Relaxed structures from a DFT study of Cr on Sb's site in Sb2S3 (Pnma)

They can include metastable forms and reference structures, such as a clean host or a free molecule. Learned potentials proposed many of the starting structures, and made any amorphous part.

A periodic cell (1 Cr, 36 S and 23 Sb atoms, charge +3), relaxed in DD-RSH-CAM with forces of up to 0.11 eV/Å left:
60
Lattice="0 0 -11.2231 0 -11.4668 0 -11.522 0 0" pbc="T T T"
Sb -3.519 -10.336 -11.178
Sb -5.579 -6.978 -10.53
Sb -1.724 -6.997 -10.48
Sb -9.479 -6.846 -10.499
S -2.051 -1.457 -10.129
S -9.732 -1.387 -10.148
S -5.887 -1.417 -10.138
S -9.637 -9.249 -9.775
S -1.529 -9.351 -9.742
S -5.786 -9.216 -9.501
Sb -7.798 -2.482 -8.908
Sb -3.965 -2.536 -8.888
Sb -0.09 -2.517 -8.911
S -3.615 -6.463 -8.789
S -11.445 -6.371 -8.716
S -7.681 -6.307 -8.746
S -3.939 -0.569 -7.342
S -0.106 -0.562 -7.335
S -7.779 -0.536 -7.336
Sb -7.613 -8.284 -7.229
Sb -3.738 -8.387 -7.126
Sb -11.435 -8.316 -7.059
S -9.695 -3.461 -6.599
S -5.871 -3.455 -6.598
S -2.022 -3.473 -6.605
S -5.648 -7.245 -6.028
S -1.855 -7.256 -5.879
S -9.564 -7.215 -5.833
Sb -9.717 -1.218 -5.621
Sb -5.883 -1.206 -5.612
Sb -2.041 -1.226 -5.629
Sb -7.796 -4.526 -4.815
Sb -3.939 -4.527 -4.836
Sb -0.088 -4.536 -4.799
S -11.462 -10.046 -4.496
S -7.649 -9.991 -4.511
S -3.783 -10.133 -4.445
S -3.948 -2.294 -3.851
S -7.762 -2.291 -3.837
S -0.101 -2.288 -3.839
Sb -9.592 -8.956 -3.25
Sb -5.703 -9.015 -3.235
Sb -1.851 -8.949 -3.239
S -9.691 -5.163 -3.079
S -5.864 -5.214 -3.102
S -2.008 -5.195 -3.096
S -5.763 -10.962 -1.682
S -9.624 -10.862 -1.586
S -1.603 -10.864 -1.582
Sb -5.842 -3.242 -1.559
Sb -2.012 -3.208 -1.562
Sb -9.692 -3.165 -1.545
S -11.362 -7.919 -1.24
S -7.588 -7.894 -1.094
S -3.755 -8.068 -0.946
S -7.782 -4.283 -0.294
S -3.916 -4.338 -0.31
S -0.083 -4.249 -0.295
Cr -11.335 -9.952 -0.162
Sb -7.602 -10.099 -0.086

A periodic cell (1 Cr, 36 S and 23 Sb atoms, charge +2, net moment 1 μB), relaxed in DD-RSH-CAM with forces of up to 0.19 eV/Å left:
60
Lattice="0 0 -11.2231 0 -11.4668 0 -11.522 0 0" pbc="T T T"
Sb -3.76 -10.303 -11.218
Sb -5.777 -7.02 -10.579
Sb -9.655 -6.93 -10.473
Sb -1.926 -6.861 -10.497
S -9.603 -1.393 -10.139
S -5.759 -1.438 -10.14
S -1.913 -1.406 -10.134
S -1.728 -9.215 -9.75
S -9.841 -9.271 -9.737
S -5.771 -9.17 -9.448
Sb -11.515 -2.51 -8.922
Sb -7.684 -2.512 -8.907
Sb -3.837 -2.51 -8.896
S -7.836 -6.338 -8.803
S -3.747 -6.329 -8.752
S -0.007 -6.284 -8.759
S -7.675 -0.551 -7.342
S -11.511 -0.55 -7.329
S -3.828 -0.543 -7.336
Sb -7.713 -8.311 -7.227
Sb -3.847 -8.294 -7.225
Sb -0.002 -8.251 -7.123
S -9.582 -3.456 -6.572
S -1.916 -3.461 -6.582
S -5.748 -3.443 -6.586
S -5.79 -7.22 -6.061
S -9.6 -7.186 -5.922
S -1.915 -7.207 -5.87
Sb -9.583 -1.204 -5.623
Sb -5.756 -1.203 -5.607
Sb -1.907 -1.218 -5.623
Sb -11.507 -4.543 -4.828
Sb -7.68 -4.547 -4.845
Sb -3.817 -4.549 -4.836
S -7.707 -10.043 -4.528
S -3.797 -10.014 -4.497
S -0.006 -10.011 -4.542
S -11.511 -2.294 -3.836
S -7.647 -2.311 -3.837
S -3.856 -2.309 -3.838
Sb -1.867 -8.969 -3.261
Sb -9.612 -8.923 -3.282
Sb -5.772 -9.039 -3.215
S -9.593 -5.173 -3.103
S -5.754 -5.238 -3.104
S -1.911 -5.171 -3.097
S -5.778 -10.989 -1.727
S -9.799 -10.808 -1.609
S -1.745 -10.84 -1.587
Sb -5.752 -3.271 -1.591
Sb -9.588 -3.18 -1.603
Sb -1.913 -3.183 -1.586
S -0.049 -7.822 -1.246
S -7.662 -8.053 -0.993
S -3.888 -8.05 -1.007
S -7.694 -4.285 -0.323
S -3.8 -4.294 -0.318
S -11.501 -4.214 -0.316
Cr -0.023 -9.867 -0.17
Sb -7.793 -10.326 -0.014

A periodic cell (1 Cr, 36 S and 23 Sb atoms, charge +1, net moment 2 μB), relaxed in DD-RSH-CAM with forces of up to 0.13 eV/Å left:
60
Lattice="0 0 -11.2231 0 -11.4668 0 -11.522 0 0" pbc="T T T"
Sb -1.901 -6.901 -10.578
Sb -5.758 -6.985 -10.454
Sb -9.614 -6.93 -10.534
S -5.79 -1.455 -10.155
S -9.627 -1.409 -10.143
S -1.953 -1.43 -10.147
S -9.8 -9.249 -9.706
S -1.716 -9.218 -9.719
S -5.765 -9.203 -9.458
Sb -7.708 -2.518 -8.905
Sb -3.868 -2.532 -8.899
Sb -0.025 -2.508 -8.906
S -11.498 -6.281 -8.788
S -3.795 -6.349 -8.75
S -7.748 -6.35 -8.75
S -3.856 -0.558 -7.358
S -7.688 -0.555 -7.347
S -0.015 -0.548 -7.338
Sb -7.693 -8.323 -7.195
Sb -3.834 -8.312 -7.205
Sb -11.512 -8.237 -7.187
S -9.607 -3.434 -6.58
S -5.761 -3.441 -6.594
S -1.93 -3.44 -6.585
S -5.764 -7.266 -5.983
S -9.59 -7.189 -5.934
S -1.917 -7.181 -5.95
Sb -9.612 -1.187 -5.615
Sb -5.774 -1.201 -5.621
Sb -1.943 -1.191 -5.627
Sb -11.514 -4.542 -4.842
Sb -7.683 -4.545 -4.85
Sb -3.823 -4.549 -4.845
S -7.706 -10.059 -4.501
S -3.797 -10.059 -4.484
S -0.006 -10.014 -4.549
S -7.669 -2.303 -3.869
S -3.859 -2.31 -3.858
S -0.009 -2.294 -3.862
Sb -1.891 -8.954 -3.27
Sb -9.615 -8.948 -3.279
Sb -5.762 -9.017 -3.233
S -9.597 -5.16 -3.113
S -5.761 -5.219 -3.12
S -1.914 -5.168 -3.107
S -5.762 -10.965 -1.721
S -9.805 -10.818 -1.599
S -1.714 -10.814 -1.582
Sb -5.757 -3.251 -1.596
Sb -9.588 -3.173 -1.593
Sb -1.917 -3.181 -1.589
S -11.502 -7.82 -1.114
S -7.674 -8.041 -1.001
S -3.851 -8.033 -0.997
S -7.692 -4.294 -0.331
S -3.818 -4.284 -0.33
S -11.497 -4.219 -0.323
Cr -11.515 -9.894 -0.111
Sb -7.769 -10.307 -0.018
Sb -3.746 -10.29 0

A periodic cell (1 Cr, 36 S and 23 Sb atoms, net moment 3 μB), relaxed in DD-RSH-CAM:
60
Lattice="0 0 -11.2231 0 -11.4668 0 -11.522 0 0" pbc="T T T"
Sb -9.626 -6.905 -10.584
Sb -1.876 -6.912 -10.579
Sb -5.748 -6.968 -10.45
S -5.792 -1.462 -10.141
S -9.641 -1.421 -10.147
S -1.95 -1.443 -10.141
S -9.788 -9.229 -9.723
S -1.713 -9.231 -9.718
S -5.765 -9.189 -9.446
Sb -7.715 -2.527 -8.903
Sb -3.869 -2.541 -8.892
Sb -0.026 -2.521 -8.9
S -11.51 -6.287 -8.795
S -7.722 -6.322 -8.759
S -3.79 -6.34 -8.752
S -7.702 -0.554 -7.356
S -3.857 -0.56 -7.357
S -0.016 -0.554 -7.346
Sb -7.671 -8.276 -7.232
Sb -3.821 -8.291 -7.214
Sb -11.501 -8.223 -7.179
S -9.608 -3.442 -6.58
S -5.771 -3.438 -6.605
S -1.925 -3.443 -6.586
S -5.742 -7.268 -5.973
S -9.585 -7.172 -5.934
S -1.899 -7.177 -5.94
Sb -9.621 -1.187 -5.622
Sb -5.783 -1.197 -5.624
Sb -1.947 -1.19 -5.622
Sb -11.517 -4.539 -4.845
Sb -7.685 -4.546 -4.846
Sb -3.831 -4.548 -4.842
S -7.725 -10.076 -4.492
S -3.806 -10.085 -4.498
S -0.011 -10.013 -4.545
S -7.679 -2.303 -3.877
S -3.86 -2.3 -3.883
S -0.009 -2.296 -3.862
Sb -9.624 -8.952 -3.268
Sb -1.921 -8.957 -3.273
Sb -5.771 -9.044 -3.226
S -9.593 -5.16 -3.106
S -5.756 -5.197 -3.111
S -1.923 -5.161 -3.105
S -5.75 -10.99 -1.716
S -9.81 -10.829 -1.59
S -1.715 -10.829 -1.579
Sb -9.58 -3.168 -1.588
Sb -5.748 -3.217 -1.578
Sb -1.917 -3.171 -1.58
S -11.516 -7.84 -1.109
S -7.662 -8.066 -1.006
S -3.852 -8.063 -0.994
S -7.675 -4.27 -0.317
S -3.818 -4.275 -0.315
S -11.505 -4.223 -0.324
Cr -11.516 -9.901 -0.109
Sb -7.78 -10.305 -0.007
Sb -3.74 -10.307 -0.005

A periodic cell (1 Cr, 36 S and 23 Sb atoms, charge -1, net moment 4 μB), relaxed in DD-RSH-CAM with forces of up to 0.13 eV/Å left:
60
Lattice="0 0 -11.2231 0 -11.4668 0 -11.522 0 0" pbc="T T T"
Sb -9.674 -6.942 -10.693
Sb -1.827 -6.937 -10.679
Sb -5.747 -6.929 -10.347
S -5.794 -1.477 -10.122
S -1.97 -1.452 -10.123
S -9.619 -1.436 -10.128
S -9.728 -9.201 -9.685
S -1.772 -9.197 -9.683
S -5.758 -9.174 -9.418
Sb -7.713 -2.553 -8.888
Sb -3.873 -2.563 -8.883
Sb -0.028 -2.53 -8.902
S -11.508 -6.273 -8.843
S -7.67 -6.267 -8.728
S -3.824 -6.288 -8.728
S -7.704 -0.564 -7.354
S -3.861 -0.572 -7.353
S -0.018 -0.556 -7.349
Sb -11.496 -8.183 -7.226
Sb -7.652 -8.229 -7.241
Sb -3.826 -8.247 -7.224
S -9.617 -3.444 -6.571
S -5.774 -3.436 -6.586
S -1.922 -3.444 -6.576
S -1.883 -7.157 -5.955
S -5.732 -7.273 -5.914
S -9.592 -7.15 -5.95
Sb -9.624 -1.181 -5.62
Sb -5.792 -1.187 -5.614
Sb -1.954 -1.181 -5.622
Sb -7.69 -4.551 -4.844
Sb -3.836 -4.551 -4.842
Sb 0.001 -4.551 -4.83
S -7.718 -10.076 -4.52
S -3.809 -10.088 -4.522
S -0.008 -10.055 -4.541
S -7.685 -2.299 -3.881
S -3.86 -2.297 -3.885
S -0.01 -2.297 -3.86
Sb -5.769 -9.072 -3.226
Sb -9.621 -9.021 -3.238
Sb -1.92 -9.031 -3.241
S -9.589 -5.152 -3.095
S -5.761 -5.18 -3.105
S -1.934 -5.148 -3.095
S -5.751 -11.013 -1.723
S -9.737 -10.92 -1.621
S -1.785 -10.925 -1.614
Sb -5.754 -3.194 -1.573
Sb -9.574 -3.146 -1.589
Sb -1.927 -3.146 -1.585
S -11.507 -7.667 -1.177
S -7.675 -8.086 -1.036
S -3.836 -8.083 -1.023
S -7.671 -4.259 -0.322
S -3.828 -4.26 -0.322
S -11.508 -4.159 -0.307
Cr -11.518 -10.035 -0.061
Sb -7.795 -10.307 -0.009
Sb -3.724 -10.31 -0.007

A periodic cell (1 Cr, 36 S and 23 Sb atoms, charge -2, net moment 1 μB), relaxed in DD-RSH-CAM:
60
Lattice="0 0 -11.2231 0 -11.4668 0 -11.522 0 0" pbc="T T T"
S -10.541 -0.775 -10.835
Sb -1.742 -6.992 -10.675
Sb -9.525 -6.927 -10.605
Sb -5.612 -7.033 -10.506
S -2.34 -1.444 -10.22
S -6.078 -1.521 -10.046
S -1.591 -9.329 -9.792
S -9.683 -9.239 -9.767
S -5.697 -9.236 -9.467
Sb -4.087 -2.597 -9.002
Sb -11.06 -2.295 -9.04
S -7.646 -6.354 -8.817
S -3.676 -6.416 -8.808
S -11.439 -6.321 -8.846
Sb -7.957 -2.758 -8.675
Sb -7.585 -8.312 -7.293
S -7.796 -0.689 -7.267
S -3.937 -0.654 -7.293
S -11.423 -0.538 -7.251
Sb -3.736 -8.323 -7.241
Sb -11.426 -8.238 -7.208
S -1.955 -3.541 -6.473
S -5.803 -3.54 -6.389
S -9.625 -3.496 -6.348
S -5.657 -7.271 -6.041
S -1.826 -7.169 -5.981
S -9.508 -7.145 -6.026
Sb -2.007 -1.28 -5.618
Sb -5.792 -1.265 -5.538
Sb -9.645 -1.184 -5.503
Sb -7.754 -4.577 -4.707
Sb -3.893 -4.565 -4.689
Sb -0.168 -4.568 -4.678
S -7.654 -9.98 -4.593
S -11.442 -9.913 -4.575
S -3.722 -10.08 -4.512
S -3.87 -2.278 -3.782
S -7.684 -2.362 -3.674
S -0.078 -2.314 -3.731
Sb -9.52 -8.808 -3.358
Sb -1.841 -8.929 -3.251
Sb -5.685 -9.062 -3.243
S -9.668 -5.208 -2.984
S -5.765 -5.207 -2.939
S -1.994 -5.14 -2.922
S -5.726 -11.041 -1.798
S -9.645 -10.747 -1.809
S -1.615 -10.88 -1.668
Sb -9.694 -3.148 -1.61
Sb -5.839 -3.191 -1.452
Sb -1.984 -3.064 -1.315
S -11.446 -7.914 -1.155
S -3.759 -8.087 -1.051
S -7.554 -8.066 -1.047
Cr -11.345 -10.059 -0.171
S -3.887 -4.314 -0.194
S -7.78 -4.221 -0.236
S -0.004 -4.208 -0.207
Sb -7.706 -10.346 -0.112
Sb -3.548 -10.389 -0.024

A periodic cell (1 Cr, 36 S and 23 Sb atoms, charge -3, net moment 4 μB), relaxed in DD-RSH-CAM:
60
Lattice="0 0 -11.2231 0 -11.4668 0 -11.522 0 0" pbc="T T T"
Sb -7.935 -10.517 -11.14
Sb -9.578 -7.03 -10.789
Sb -1.764 -6.93 -10.554
Sb -5.743 -6.952 -10.274
S -5.852 -1.447 -10.287
S -9.48 -1.276 -10.262
S -1.89 -1.326 -10.214
S -9.756 -9.254 -9.671
S -1.775 -9.216 -9.63
S -5.747 -9.195 -9.332
Sb -3.348 -3.111 -9.34
Sb -0.43 -3.125 -9.331
Sb -7.703 -2.494 -9.157
S -11.493 -6.31 -8.786
S -7.662 -6.285 -8.684
S -3.817 -6.322 -8.661
S -7.651 -0.557 -7.364
S -3.803 -0.61 -7.318
S -0.011 -0.57 -7.349
Sb -7.657 -8.231 -7.182
Sb -3.829 -8.311 -7.143
Sb -11.511 -8.214 -7.136
S -9.598 -3.465 -6.454
S -5.75 -3.467 -6.435
S -1.869 -3.439 -6.391
S -5.731 -7.273 -5.873
S -1.888 -7.152 -5.904
S -9.596 -7.125 -5.915
Sb -9.637 -1.114 -5.783
Sb -5.664 -1.154 -5.696
Sb -1.901 -1.055 -5.728
Sb -11.461 -4.493 -4.849
Sb -3.862 -4.522 -4.763
Sb -7.622 -4.531 -4.663
S -3.804 -9.988 -4.468
S -0.008 -9.984 -4.474
S -7.728 -10.023 -4.443
S -11.487 -2.324 -3.683
S -7.659 -2.313 -3.674
S -3.828 -2.303 -3.735
Sb -1.918 -8.962 -3.179
Sb -9.599 -8.949 -3.169
Sb -5.769 -9.001 -3.143
S -9.559 -5.17 -2.971
S -5.711 -5.171 -2.968
S -1.923 -5.168 -3.04
Sb -1.861 -3.042 -1.866
S -5.736 -10.995 -1.721
S -9.791 -10.921 -1.618
S -1.806 -10.899 -1.6
Sb -9.475 -3.073 -1.627
Sb -5.772 -3.062 -1.445
S -11.501 -7.695 -1.116
S -7.705 -8.124 -0.999
S -3.853 -8.084 -0.992
S -0.009 -4.211 -0.353
S -7.653 -4.258 -0.262
S -3.77 -4.283 -0.316
Sb -3.806 -10.315 -0.007
Cr -0.036 -10.073 -0.021

A periodic cell (1 Cr, 36 S and 23 Sb atoms, charge -2, net moment 3 μB), relaxed in DD-RSH-CAM:
60
Lattice="0 0 -11.2231 0 -11.4668 0 -11.522 0 0" pbc="T T T"
Sb -9.687 -6.959 -10.708
Sb -1.832 -6.97 -10.706
Sb -5.747 -6.921 -10.339
S -5.772 -1.459 -10.116
S -9.61 -1.422 -10.135
S -1.955 -1.44 -10.12
S -9.749 -9.223 -9.692
S -1.762 -9.222 -9.704
S -5.765 -9.177 -9.428
S -11.51 -6.291 -8.854
Sb -3.866 -2.553 -8.909
Sb -7.725 -2.541 -8.914
Sb -0.013 -2.52 -8.927
S -7.668 -6.279 -8.732
S -3.81 -6.306 -8.736
S -7.714 -0.58 -7.352
S -3.854 -0.579 -7.35
S -0.015 -0.568 -7.355
Sb -11.493 -8.177 -7.203
Sb -7.639 -8.225 -7.209
Sb -3.804 -8.24 -7.183
S -9.618 -3.469 -6.551
S -5.777 -3.453 -6.583
S -1.91 -3.457 -6.57
S -5.733 -7.246 -5.913
S -9.605 -7.142 -5.94
S -1.892 -7.139 -5.942
Sb -9.622 -1.198 -5.615
Sb -5.779 -1.201 -5.609
Sb -1.952 -1.19 -5.628
Sb -7.693 -4.548 -4.839
Sb -3.84 -4.538 -4.832
Sb -0.002 -4.545 -4.815
S -7.725 -10.074 -4.528
S -3.797 -10.082 -4.528
S -0.003 -10.063 -4.544
S -7.682 -2.288 -3.878
S -3.861 -2.27 -3.892
S -0.008 -2.29 -3.833
Sb -5.792 -9.052 -3.265
Sb -9.645 -9.011 -3.254
Sb -1.929 -9.025 -3.245
S -9.581 -5.154 -3.084
S -5.748 -5.166 -3.093
S -1.945 -5.133 -3.077
S -5.754 -10.992 -1.739
S -9.747 -10.918 -1.627
S -1.786 -10.932 -1.62
Sb -9.571 -3.153 -1.578
Sb -1.929 -3.14 -1.556
Sb -5.741 -3.2 -1.536
S -11.503 -7.673 -1.177
S -7.673 -8.081 -1.047
S -3.83 -8.083 -1.045
S -7.679 -4.264 -0.316
S -3.84 -4.264 -0.302
S -11.515 -4.168 -0.314
Cr 0 -10.042 -0.079
Sb -7.803 -10.297 -0.015
Sb -3.737 -10.311 -0.017

A periodic cell (36 S and 24 Sb atoms), relaxed in HSE06:
60
Lattice="0 0 -11.2231 0 -11.4668 0 -11.522 0 0" pbc="T T T"
Sb -9.585 -6.931 -10.499
Sb -5.745 -6.933 -10.504
Sb -1.91 -6.93 -10.495
S -9.633 -1.466 -10.16
S -5.77 -1.461 -10.154
S -1.939 -1.463 -10.167
S -9.608 -9.166 -9.506
S -5.763 -9.167 -9.507
S -1.922 -9.171 -9.51
Sb -7.699 -2.522 -8.913
Sb -3.856 -2.541 -8.911
Sb -0.021 -2.539 -8.912
S -7.678 -6.285 -8.761
S -3.833 -6.281 -8.759
S -0.003 -6.278 -8.76
S -7.692 -0.566 -7.36
S -3.845 -0.579 -7.36
S -0.004 -0.574 -7.358
Sb -7.67 -8.256 -7.221
Sb -3.828 -8.255 -7.222
Sb -11.507 -8.247 -7.224
S -9.597 -3.453 -6.608
S -1.918 -3.45 -6.605
S -5.764 -3.45 -6.616
S -9.585 -7.192 -5.96
S -5.747 -7.197 -5.959
S -1.908 -7.192 -5.957
Sb -9.6 -1.207 -5.636
Sb -5.751 -1.217 -5.619
Sb -1.923 -1.208 -5.631
Sb -11.507 -4.554 -4.86
Sb -7.667 -4.554 -4.879
Sb -3.828 -4.559 -4.86
S -7.708 -10.043 -4.562
S -3.867 -10.043 -4.556
S -0.024 -10.037 -4.555
S -7.677 -2.324 -3.881
S -3.844 -2.315 -3.895
S -0.003 -2.323 -3.881
Sb -9.625 -8.971 -3.306
Sb -5.786 -8.976 -3.309
Sb -1.943 -8.972 -3.3
S -9.593 -5.202 -3.136
S -5.744 -5.203 -3.136
S -1.919 -5.196 -3.139
S -9.611 -10.948 -1.766
S -5.774 -10.948 -1.762
S -1.933 -10.95 -1.762
Sb -9.584 -3.228 -1.602
Sb -5.745 -3.238 -1.598
Sb -1.909 -3.226 -1.59
S -3.848 -8.051 -1.013
S -0.007 -8.053 -1.021
S -7.689 -8.05 -1.004
S -7.663 -4.302 -0.351
S -11.513 -4.294 -0.343
S -3.815 -4.292 -0.331
Sb -7.7 -10.297 -0.038
Sb -3.863 -10.286 -0.034
Sb -0.016 -10.287 -0.042
